Computed values

Task: estimate the LDA result for Ga<sub>3</sub>AlSc<sub>2</sub>N<sub>6</sub> (space group Cm) (remark: doubtful: it includes the strain energy of another functional's geometry).
Answer: enthalpy of formation -1.10 eV atom⁻¹

Experimentally, AgMg (Pm-3m) has a = 3.302 Å (diffraction) and a density of 6.05 g/cm³ (beta', single crystal, 250 K).
Task: estimate the r²SCAN result for B2 AgMg (space group Pm-3m).
Answer: a-axis length 3.299 Å, volumetric mass density 6.110 g/cm³ and average nearest-neighbor distance ⟨d<sub>NN</sub>⟩ 2.857 Å

Task: estimate the LDA result for PbGeO<sub>2</sub> (space group Cmc2<sub>1</sub>).
Answer: theoretical smallest valence-to-conduction band gap at the same k-point 1.706 eV

Task: estimate the LDA result for Hg2SSe (space group R3m) (on the lattice of Cd2SSe) (remark: doubtful).
Answer: G<sub>H</sub> 12.97 GPa, Young's modulus (Voigt–Reuss–Hill average) 36.69 GPa, single-crystal elastic constant C11 94.49 GPa, single-crystal elastic constant C12 62.40 GPa, single-crystal elastic constant C13 57.31 GPa and single-crystal elastic constant C33 102.2 GPa

Task: estimate the r²SCAN result for an atomically thin sheet of Bi<sub>3</sub>SbTe<sub>6</sub>.
Answer: a-axis length 4.374 Å, b 7.588 Å, average nearest-neighbor distance ⟨d<sub>NN</sub>⟩ 3.062 Å, thickness d from the bottommost to the topmost atom 7.522 Å, shortest bond length from Bi to its first coordination sphere 3.035 Å and longest Bi bond length in the first coordination shell 3.301 Å

Q: What does r²SCAN give for AlBNP (space group P3m1) (-2% biaxial strain in the (0001) plane)?
A: The theoretical smallest valence-to-conduction band gap at the same k-point is 1.715 eV.

Experiment gives MgSiN2 (Pna21) a = 5.272, b = 6.473, c = 4.986 Å (300 K, time-of-flight neutron powder diffraction, on the paper's own axes) and a density of 3140 kg/m³, or 3.14 g/cm³ (ceramic, 300 K).
Q: What does GGA-PBEsol give for orthorhombic MgSiN<sub>2</sub> (space group Pna2<sub>1</sub>)?
A: The a-axis length is 5.276 Å, the b is 6.472 Å, the length of lattice vector c is 4.994 Å, the volumetric mass density is 3.132 g/cm³, the average nearest-neighbor distance ⟨d<sub>NN</sub>⟩ is 1.827 Å and the shortest bond length from N to its first coordination sphere is 1.737 Å.

As measured, AlIn3P4 (alloy, P63mc) has a band gap of 2.05 eV (nanostructure, 300 K, cathodoluminescence).
Q: What does LAK give for AlIn<sub>3</sub>P<sub>4</sub> (space group Pm) (on the lattice of In3AlAs4)?
A: The theoretical bandgap energy is 1.11 eV.

Task: estimate the GGA-PBEsol result for RuFe (space group R-3m) (remark: not the ground state; doubtful: it includes the strain energy of another functional's geometry).
Answer: enthalpy of formation 0.19 eV atom⁻¹

As measured, HfO2 (P21/c) has a highest zone-centre phonon of 773 cm⁻¹ (Raman scattering).
Task: estimate the LDA result for HfO2 (space group P42/nmc) (remark: without LO-TO splitting).
Answer: highest Γ-point phonon frequency 686 cm⁻¹

Q: What does r²SCAN give for Al<sub>4</sub>CoRhRu<sub>2</sub> (space group P4/mmm) (remark: doubtful)?
A: The DOS within ~0.2 eV of E<sub>F</sub> is 0.352 states/eV per atom.

In experiments on unstrained GaAs (F-43m), the volume is 22.59 Å³/atom (diffraction).
Task: estimate the MACE-MPA-0 (machine-learned potential) result for cubic GaAs (+1% uniaxial strain along [111]).
Answer: mean atomic volume 23.8 Å^3/atom

Q: What does LDA give for Ir<sub>2</sub>CaAs<sub>2</sub> (space group I4/mmm)?
A: The theoretical bandgap energy is 0.00 eV.

Task: estimate the PET-OMAD-S (machine-learned potential) result for AuLaO<sub>2</sub> (space group R-3m).
Answer: mean atomic volume 18.9 Å^3/atom

Q: What does optB86b-vdW give for vacancy-ordered double perovskite WRb<sub>2</sub>Cl<sub>6</sub> (space group Fm-3m)?
A: The DOS within ~0.2 eV of E<sub>F</sub> is 1.164 states/eV per atom.

Q: What does PBE+U give for FeMn<sub>2</sub>As<sub>2</sub>O<sub>8</sub> (space group P2<sub>1</sub>/c)?
A: The magnetic moment per atom is 0.00 μB per atom.

Q: What does GGA-PBEsol give for FeGeSi (space group Cmmm) (-2% biaxial strain in the (001) plane)?
A: The DOS within ~0.4 eV of E<sub>F</sub> is 0.485 states/eV per atom, the spin polarization near the Fermi level is -28.80 %, the largest atomic spin magnetic moment is 1.044 Bohr magnetons and the half-trace of the in-plane stress tensor (compression negative) is -8.394 GPa.

Task: estimate the GGA-PBEsol result for Zr<sub>2</sub>PbBaO<sub>6</sub> (space group I4mm).
Answer: mean atomic volume 14.6 Å^3/atom

Task: estimate the GGA-PBE result for Sn<sub>2</sub>SeTe (space group R-3m).
Answer: mean atomic volume 30.7 Å^3/atom

Q: What does GGA-PBEsol give for Rb<sub>3</sub>BrI<sub>2</sub> (space group P4/mmm)?
A: The enthalpy of formation is -1.68 eV atom⁻¹.

Task: estimate the MACE-MPA-0 (machine-learned potential) result for Heusler MnNi<sub>2</sub>Ge.
Answer: mean atomic volume 12.3 Å^3/atom

Task: estimate the SevenNet-l3i5+D3(BJ) (machine-learned potential) result for FeZr<sub>2</sub>Se<sub>2</sub>S<sub>2</sub> (space group Cm) (-0.5% biaxial strain in the (001) plane).
Answer: mean atomic volume 19.7 Å^3/atom

Q: What does GGA-PBEsol give for SnGe<sub>2</sub>SiO<sub>8</sub> (space group C2/m) (-0.5% biaxial strain in the (001) plane)?
A: The mean atomic volume is 9.6 Å^3/atom.

Task: estimate the GGA-PBEsol result for B<sub>5</sub>Sb<sub>3</sub>As<sub>2</sub> (space group Imm2).
Answer: mean atomic volume 16.1 Å^3/atom

Q: What does HSE06@PBE give for CuPt-ordered AlGaAs<sub>2</sub>?
A: The theoretical smallest valence-to-conduction band gap at the same k-point is 1.614 eV.

Task: estimate the r²SCAN result for NbTaMgO<sub>6</sub> (space group P-42<sub>1</sub>m) (+1.5% biaxial strain in the (100) plane) (remark: doubtful: the k-points may have missed a band edge, or a crossing of bands).
Answer: m<sub>e</sub>* 1.83 m_e

Q: What does PET-OMat-S (machine-learned potential) give for InAuK<sub>2</sub>I<sub>6</sub> (space group P4/mmm)?
A: The mean atomic volume is 42.1 Å^3/atom.

Experimentally, MnO (R-3m) has a = 3.149, c = 7.591 Å (rhombohedrally distorted rock salt, powder, neutron total scattering). Experimentally, MnO (cubic, Fm-3m) has a density of 5.37 g/cm³ (298 K).
Q: What does GGA-PBE give for MnO (space group R-3m)?
A: The a-axis length is 3.183 Å, the length of lattice vector c is 7.454 Å, the volumetric mass density is 5.402 g/cm³ and the average nearest-neighbor distance ⟨d<sub>NN</sub>⟩ is 2.218 Å.

Q: What does GFN1-xTB (tight binding) give for CoNi3Si8 (space group C2/m) (+1.5% biaxial strain in the (010) plane)?
A: The strain energy is 2.519 meV atom⁻¹ and the half-trace of the in-plane stress tensor (compression negative) is 1.682 GPa.

When Te (P3121) is measured, the shear modulus is 16 GPa (trigonal), the Young's modulus is 41 GPa, the C11 is 34.4 GPa (single crystal), the C12 is 8.45 GPa (single crystal) and the C13 is 24.9 GPa (single crystal).
Q: What does r2SCAN+D4 give for Te-I?
A: The G<sub>H</sub> is 14.90 GPa, the Young's modulus (Voigt–Reuss–Hill average) is 36.30 GPa, the single-crystal elastic constant C11 is 29.13 GPa, the single-crystal elastic constant C12 is 7.04 GPa and the single-crystal elastic constant C13 is 21.18 GPa.

Task: estimate the LDA result for NbTa<sub>3</sub>C<sub>4</sub> (space group R-3m) (+3% biaxial strain in the (0001) plane, other dimensions held).
Answer: average nearest-neighbor distance ⟨d<sub>NN</sub>⟩ 2.252 Å, shortest bond length from Ta to its first coordination sphere 2.244 Å and longest Ta bond length in the first coordination shell 2.260 Å

Task: estimate the SCAN result for B<sub>5</sub>P<sub>3</sub>As<sub>2</sub> (space group R3m) (+2% biaxial strain in the (0001) plane).
Answer: harmonic mean of the directional hole effective masses 0.269 m_e, strain energy 12.44 meV atom⁻¹ and half-trace of the in-plane stress tensor (compression negative) 7.878 GPa